* zinc-blende GaP in F-43m: PBE0@PBE computed band gap 2.87 eV; vs experimental value: band gap = 2.35 eV (sphalerite, 298 K)
* half-Heusler yttrium platinum antimonide: DFT-PBEsol computed band gap 0.35 eV; vs experimental value: band gap = 0.16 eV (high-temperature resistivity)
* AlPb2BiO6 in Fm-3m, #225: HSEsol computed band gap 1.04 eV
* KCuH2Te2 in Pm: r2SCANh computed band gap 1.83 eV
* ordered Sn0.125Ge0.625Si0.25 in Cm, #8: GFN1-xTB (tight binding) (remark: doubtful: so small a gap may close between the k-points) computed band gap 0.07 eV
* BaSrZr2O6 in Amm2: DFT-r2SCAN computed band gap 3.81 eV
* In3GaSe2S2 in P3m1: r2SCAN+rVV10 computed band gap 1.05 eV
* Heusler TiRu2Al in Fm-3m, #225: RPBE computed band gap 0.00 eV
* PbHg2S2Se in P3m1, #156: DFT-PBE computed band gap 0.27 eV
* SrPbSn2O6 in Amm2, #38: TPSS computed band gap 1.49 eV
* B1 calcium selenide: DFT-r2SCAN computed band gap 2.54 eV; vs experimental value: band gap = 3.85 eV
* cinnabar (HgS) in P3221, -2% biaxial strain in the (0001) plane: GW (G0W0@PBE) computed band gap 1.75 eV; vs experimental value: unstrained HgS (α, P3121): band gap = 2.03 eV (direct)
* NaLiAu2Ge2 in Imm2, #44, biaxially strained by +2.4% in the (100) plane, cell otherwise fixed: DFT-PBEsol computed band gap 0.00 eV
* InAlSeTe2 in R3m, #160, lattice parameters set to InSbSeTe2 values: DFT (LDA) computed band gap 0.00 eV
* tetragonal LaOF in P4/nmm: DFT (LDA) computed band gap 4.18 eV
* hexagonal lanthana, under biaxial strain of +0.75% in the (0001) plane: GW (G0W0@PBEsol) computed band gap 5.32 eV; vs experimental value: unstrained La2O3 (P-3m1): band gap = 5.7 eV
* 4H-barium manganite in P6_3/mmc, #194: DFT-HSE06 (remark: not the ground state) computed band gap 2.44 eV
* NaRhO2 in R-3m, #166: DFT-r2SCAN computed band gap 0.00 eV
* titanium orthosilicate in P2, #3: PBEsol0 computed band gap 6.33 eV
* Cs2MnTe2 in Ibam, #72, ε_[010] = -4.5%, uniaxial: SCAN computed band gap 1.76 eV
* ordered Ge0.25Si0.75O2 in P-4, #81: DFT (LDA) computed band gap 5.06 eV
* CuNa2SbI6 in P4/m, #83: DFT-r2SCAN computed band gap 0.00 eV
* RuPtPdNi in Pmmm, #47, [001]–[010] shear strain: +3%: PW91 computed band gap 0.00 eV
* NiCu in Pmmn, #59, under biaxial strain of +1.5% in the (001) plane: rSCAN computed band gap 0.00 eV